Al₄Zr₂C₅ (R3̄m), biaxial ε∥ = +0.75%, (0001) plane / r2SCAN / density of states N(E) averaged over approximately EF ± 0.4 eV 0.151 states/eV per atom / ΔE vs. the undeformed cell 1.972 meV/atom / mean in-plane stress σ∥ (positive = tensile) 3.512 GPa
YFe₃ (R3̄m), +1.5% axial strain in the [0001] direction / r2SCAN / magnetic moment 1.64 Bohr magnetons per atom; vs observed: unstrained YFe3 (R-3m): net moment 1.22 μB/atom (at a low temperature)
Li2PdIn (F-43m) / r2SCAN+rVV10 / density of states at the Fermi level 0.355 states/eV per atom / avg. Fermi velocity vF 9.323 10⁵ m/s
Sn₂Si₃C₄Ge (Cm), biaxial ε∥ = +3%, (001) plane / SevenNet-l3i5 (machine-learned potential) / ΔE vs. the undeformed cell 20.70 meV/atom / mean in-plane stress σ∥ (positive = tensile) 7.255 GPa
Au4PbBi (F-43m), +1.6% biaxial strain in the (001) plane / MACE-MPA-0 (machine-learned potential) / volume 22.6 Å³/atom
Mn₃Co₃Ga₂N₂ (Pmmm), biaxial ε∥ = -1%, (100) plane / PBEsol / volume 10.0 Å³/atom
AgCuCl₂ (P3m1), biaxial ε∥ = -1.2%, (0001) plane / GFN1-xTB (tight binding) / ΔE vs. the undeformed cell 0.995 meV/atom / mean in-plane stress σ∥ (positive = tensile) -0.554 GPa
LaYAl₂O₆ (I4̄2m), under 3 GPa pressure / LDA / calculated direct band gap 3.594 eV